* monoclinic ZnWO<sub>4</sub> [P2/c], (001) slab, 5.0 Å slab: HSE06 calculated smallest direct gap 5.457 eV
* trigonal Ga<sub>5</sub>Al<sub>3</sub>Se<sub>8</sub> [P3m1], Cd<sub>Al</sub> (site 2 of 3), 1 of 12 replaced: r2SCAN+D3(BJ) net spin moment of the cell 1 μB, largest spin moment on one atom 0.059 μB
* cubic perovskite CaTiO<sub>3</sub>: LDA volume 11 Å³/atom; vs expt.: CaTiO3 (Pnma): volume 11.17 Å³/atom (diffraction)
* trigonal Mo<sub>4</sub>SSe<sub>7</sub> [P3m1], V<sub>Mo</sub><sup>×</sup> (site 4 of 4), pure-element reservoirs, 36-atom supercell: LDA (remark: doubtful: it includes the strain energy of another functional's geometry) defect formation energy 5.6 eV
* rhombohedral NaTaO<sub>3</sub> [R-3]: PBE (remark: doubtful) mean electron mass 2.02 m_e
* Ta2NbCN2 [Amm2]: PET-OMAD-S (machine-learned potential) volume 11 Å³/atom
* monoclinic In<sub>6</sub>PAs<sub>5</sub> [P2], Te<sub>As</sub> (site 3 of 3), 1 of 10 replaced: LDA lattice constant a 6.078 Å, lattice constant b 6.082 Å, lattice constant c 9.516 Å, mean distance from the doped site to its 4 nearest neighbours 2.853 Å, change in volume per atom 3.065 %
* tetragonal MgCdTe<sub>2</sub> [I-42d]: PBE+D3(BJ) calculated smallest direct gap 1.617 eV
* ZrSn<sub>2</sub>S<sub>6</sub>, two-dimensional crystal: PBEsol electron affinity 5.8 eV
* tetragonal Li<sub>2</sub>CaSiO<sub>4</sub> [I-42m], (100) slab, 10.1 Å slab: r²SCAN (remark: doubtful: the cell may not be fully relaxed) ionization energy 7.1 eV
* LuOF [R-3m], (0001) surface, 12.4 Å film: r²SCAN surface energy 1.2 J/m2
* orthorhombic Ta<sub>2</sub>O<sub>5</sub> [Cmmm], (010) slab, 13.1 Å slab: PBE0@PBE calculated smallest direct gap 4.406 eV; vs expt.: bulk Ta2O5 (Amm2): band gap 4.0 eV (powder, diffuse reflectance)